DFT results

BaMnF6 in R-3m by GGA-PBE => E_form -3.03 eV atom⁻¹
Pr3O3I2Cl in C2/m, monoclinic by GGA-PBE => E_form -2.75 eV atom⁻¹
LiFe5O8 in F-43m, cubic by r²SCAN+U => E_form -1.74 eV atom⁻¹
Ag2SeO4 in Fddd, orthorhombic by HSE => E_form -0.49 eV atom⁻¹; vs experiment: formation enthalpy -421 kJ/mol
Ag2PdF4 in P4/mmm, tetragonal by r²SCAN+rVV10 => E_form -1.25 eV atom⁻¹
BaHgO2 in Pnnm by r²SCANh => E_form -1.71 eV atom⁻¹
Sr3GdMn2O8 in Amm2 by r²SCAN => E_form -2.89 eV atom⁻¹
BaGaSnBi in I4/mmm by r²SCAN => E_form -0.53 eV atom⁻¹
Ba2Sb in I4/mmm, tetragonal by r²SCAN => E_form -1.09 eV atom⁻¹
BiCuHgOSe2 in P21/m, monoclinic by r²SCAN+rVV10 => E_form -0.47 eV atom⁻¹
Fe3Ge8Te8 in Cm, monoclinic by r²SCAN => E_form 0.01 eV atom⁻¹
Ge(SeO3)2 in Pa-3, cubic by r²SCAN => E_form -1.12 eV atom⁻¹
Cs2Ba3SiCl4 in Immm, orthorhombic by HSEsol => E_form -1.79 eV atom⁻¹
CrMoCl6 in P-62m by r²SCAN+U => E_form -1.32 eV atom⁻¹
Ge3O4F4 in P21/c, monoclinic by r²SCAN+rVV10 => E_form -2.20 eV atom⁻¹
LiCa2FeN2 in P42/mnm, tetragonal by r²SCAN => E_form -0.76 eV atom⁻¹
B2 RbCl by r²SCAN+rVV10 => E_form -2.28 eV atom⁻¹; vs experiment: RbCl (Fm-3m): formation enthalpy -430.5 kJ/mol, or -2.231 eV/atom (298 K)
ScMgGa in P63/mmc by r²SCAN => E_form -0.48 eV atom⁻¹
SmMgPt in P-62m by GGA-PBE => E_form -0.91 eV atom⁻¹
Sr2CaSnSe4 in Cm by r²SCAN => E_form -1.87 eV atom⁻¹
LaRuB in P4/nmm, tetragonal by GGA-PBE => E_form -0.35 eV atom⁻¹
KIO3 in R3c, rhombohedral by r²SCAN => E_form -0.99 eV atom⁻¹; vs experiment: KIO3 (P1): formation enthalpy -508 kJ/mol (298 K)
La2Rh3PtSi4 in Ibam by r²SCAN => E_form -1.11 eV atom⁻¹
LiCo2AlO4 in Pmn21, orthorhombic by r²SCAN+U => E_form -2.12 eV atom⁻¹